compound  symmetry  system  observed  functional  remark  calculated smallest direct band-gap energy Eg,dir [eV]
cubic SiB6  -  -  SiB6 (Pnnm): band gap = 0.5 eV (approximate)  LAK  -  1.12
trigonal Bi2SrO6  P-31m  -  -  PBE0  -  3.78
pyrochlore Ti2Y2O7  -  -  -  MS2  -  3.29
monoclinic GdCd4O10B3  Cm  with r2SCAN cell and atomic positions  -  HLE17  -  2.13
monoclinic CaB4O7  P21/c  -  -  PBE  -  5.63
BaCoF4  Cmc21  -  -  r²SCAN0  -  6.78
CuHg(SeO3)2  P21/c  -  -  r²SCAN0  -  5.15
wurtzite CdS  P63mc  on the r2SCAN+rVV10 structure  band gap = 2.42 eV (hexagonal)  G0W0@r²SCAN  -  2.48
orthorhombic PbB4O7  Pmn21  -  -  HSEsol  -  6.23
orthorhombic CaSiN2  -  with r2SCAN cell and atomic positions  optical gap = 4.16 eV (orthorhombic, approximate value, diffuse reflection spectrum)  evGW0  -  5.61
DyFeO3  Pnma  -  DyFeO3 (Pnma): band gap = 2.1 eV (nanostructure)  r²SCAN0  4f levels left out  5.13
B3 BeS  -  with r2SCAN cell and atomic positions  -  G0W0@HSE06  -  7.77
PbCl2-type BaI2  -  -  -  PBEsol  -  3.14
olivine ZnTm2S4  -  -  band gap = 3.6 eV (olivine type)  r²SCAN0  4f levels left out  4.31
ThOSe  P4/nmm  -  band gap = 1.65 eV (single crystal, single-crystal optical absorption)  revPBE  -  0.87
Fe2Ge3  P-4c2  -  -  HSEsol  -  0.37
Cs2Hg6S7  P42nm  -  band gap = 1.63 eV (single crystal, direct, undoped)  HSE06  -  1.41
orthorhombic InI  Cmcm  -  -  BEEF-vdW  -  1.71
phase II CsNO3  -  -  -  rVV10  -  3.31
trigonal Bi2Ba3TeO9  P-3c1  with r2SCAN cell and atomic positions  -  r²SCANh  -  3.32
orthorhombic Tl3AsS4  Pnma  -  band gap = 1.8 eV  revTPSS  -  1.60
orthorhombic SbF3  Ama2  -  -  HSE06+D3  -  6.29
cubic RuSe2  -  with r2SCAN cell and atomic positions  -  PBE0  -  2.08
AgTe  Pnma  on the r2SCAN+rVV10 structure  band gap = 0.73 eV (orthorhombic)  CAM-B3LYP  -  3.07
tetragonal Sn2ZnSr2OS6  P-421m  -  band gap = 3.52 eV (tetragonal)  PBE+D3  -  1.94
orthorhombic Sn2Ga2S5  Pna21  with r2SCAN cell and atomic positions  -  CAM-B3LYP  -  4.99
rhombohedral K3B6O10Cl  R3m  with r2SCAN cell and atomic positions  -  evGW0  -  9.37
rhombohedral Zn2GeO4  R-3  with r2SCAN cell and atomic positions  band gap = 4.6 eV (willemite)  CAM-B3LYP  -  7.19
Li2In2SiS6  Cc  on the r2SCAN structure  band gap = 3.61 eV  B3LYP  -  3.56
monoclinic Tl2Te3  Cc  -  Tl2Te3 (C2/c): band gap = 0.7 eV  r²SCANh  -  1.37
orthorhombic Ho2Ba3P4S16  Pbcn  with r2SCAN cell and atomic positions  -  DD-RSH-CAM  4f levels left out  4.15
zinc-blende InP  -  -  band gap = 1.35 eV (cubic (-43m))  HSEsol  -  1.41